We ran DFT-LDA on rhombohedral molybdenum disulphide ([1-100] axis strained uniaxially by +1%) and found that its energy relative to the unstrained cell is 1.181 meV/atom and its uniaxial stress, positive in tension is 2.246 GPa.

When BaCaOTe [P63mc, #186] is calculated with LC-ωPBE, the elastic constant C33 is 61.82 GPa, the elastic constant C44 is 24.62 GPa, the Poisson's ratio (Hill average) is 0.314, the longitudinal speed of sound in a polycrystal is 3.824 km/s, the transverse speed of sound in a polycrystal is 1.992 km/s and the elastic Debye temperature is 211.8 K.

When intermetallic Sc4Au3In [R-3m, #166] is calculated with DFT (PBEsol), the lowest optical phonon at the zone centre (negative if imaginary) is 24.53 cm⁻¹.

We ran DFT (PBEsol) on LaAlSeS [Pm, #6] (+1.6% (001) biaxial strain) and found that its volume is 23.3 Å³/atom.

We ran HSE06 hybrid DFT on sodium hafnium nitride (NaHf2N3) [P-3m1, #164] and found that its volume is 12.6 Å³/atom.

When α-germanium monotelluride [R3m, #160] (under +1.5% shear between [0001] and [1-100]) is calculated with optB88-vdW (remark: doubtful: the differences between the cells may be largely numerical noise or rounding; without LO-TO splitting), the top optical phonon is 148 cm-1. As measured, unstrained GeTe (rhombohedral ferroelectric, R3m) has a highest zone-centre phonon of 127 cm⁻¹ (Raman scattering).

We ran DFT-LDA on intermetallic CoZn2Al6 [P-62m, #189] and found that its volume is 14.5 Å³/atom.

When intermetallic CuZn6 [Fm-3m, #225] is calculated with rSCAN, the density of states within about 0.2 eV of the Fermi level is 0.296 states/eV per atom.

When Zn5S4Te [R3m] is calculated with r2SCAN meta-GGA, the volume is 21.3 Å³/atom.

We ran DFT (PBEsol) on ordered W1.5Mo0.5Rh [Fmm2, #42] and found that its volume is 15.4 Å³/atom.

We ran BLYP on Ni2SnSb [P-6m2] and found that its density of states within about 0.2 eV of the Fermi level is 0.581 states/eV per atom and its mean Fermi velocity is 5.746 10⁵ m/s.

When magnesium zinc oxide (Mg2ZnO3) [Immm, #71] is calculated with GW (G0W0 from r2SCAN), the calculated band gap is 5.37 eV.

We ran DFT (PBEsol) on hafnium cadmium carbide (Hf2CdC) [R3m, #160] and found that its volume is 17.1 Å³/atom.

When LiNb3O8 (lithium triniobate) [Cm, #8] is calculated with DFT (PBEsol) (remark: without LO-TO splitting), the top optical phonon is 947 cm-1.

We ran r2SCAN meta-GGA on cesium lithium scandium bromide (CsLi2ScBr6) [R-3, #148] and found that its volume is 34.5 Å³/atom.

When intermetallic VRh2Cu [Ama2, #40] is calculated with r2SCAN+D3(BJ)-ATM+SOC, the calculated band gap is 0.00 eV.